First-principles data

Crystal & Symmetry & System & experiment & Functional & Remark & Net magnetic moment [μB/atom] \\
\hline
CrAu$_{3}$ & I4/mmm & - & - & PBEsol & - & 0.0 \\
Fe$_{3}$Ni & P2/m & - & - & LDA (VWN) & - & 2.0 \\
HfFeGe & P6$_{3}$/mmc & - & - & r2SCAN & - & 0.8 \\
ZrTa$_{2}$Fe$_{3}$ & P4/mmm & - & - & OFR2 & - & 0.4 \\
L10 CoPt & - & - & net moment 1.2 μB/atom & r2SCAN & - & 1.2 \\
RbMnBi & P4/nmm & - & - & HSE06 & - & 0.0 \\
SrCrF$_{6}$ & R-3m & - & - & LDA & - & 0.2 \\
Co$_{7}$In & Fm-3m & - & - & r2SCAN & - & 1.5 \\
SrCaIr2O6 & C2/m & - & - & HSE06 & - & 0.2 \\
NpRh$_{2}$Ge$_{2}$ & I4/mmm & - & - & BEEF-vdW & doubtful: the cell isn't fully relaxed & 0.9 \\
NbMnPt$_{4}$Al$_{2}$ & P4/mmm & - & - & PBEsol & not the ground state & 0.0 \\
TiVO$_{4}$ & I-4m2 & lattice parameters set to TiNbO$_{4}$ values & - & TPSS & - & 0.2 \\
TiCr$_{2}$NbO$_{8}$ & C222 & - & - & MS2 & - & 0.4 \\
Mn$_{3}$Fe$_{2}$Ni$_{2}$ & Imm2 & pressure: 15 GPa & - & r2SCAN & doubtful & 0.7 \\
CaFeAgSi$_{2}$ & I-4m2 & - & - & OFR2 & not the ground state & 0.4 \\
CrPt7 & Fm-3m & - & - & LDA & - & 0.4 \\
MnBAsO & Pmc21 & - & - & HSE06 & - & 0.1 \\
CrGa & P21 & on the lattice of CrSn & - & PBEsol & - & 0.0 \\
CrCo2PdN & P4/mmm & +2.4% uniaxial strain along [001], other dimensions held & - & PBEsol & doubtful: two programs disagree under PBEsol & 0.9 \\
hcp nickel & - & - & Ni (Fm-3m): saturation moment per atom 0.605 μB & rMS-RPBEl & - & 0.7 \\
MnPtCu$_{2}$ & P4/mmm & - & - & mTASK & - & 1.2 \\
Fe$_{2}$Si (diiron silicide) & P-3m1 & +1.6% uniaxial deformation along [0001], cell otherwise fixed & - & LDA+SOC & - & 0.6 \\
PuOs2Si2 & I4/mmm & - & - & r2SCAN & - & 1.1 \\
URb$_2$Br$_6$ & #225 & biaxially strained by +4.5% in the (001) plane & - & v2-sregTM & - & 0.2 \\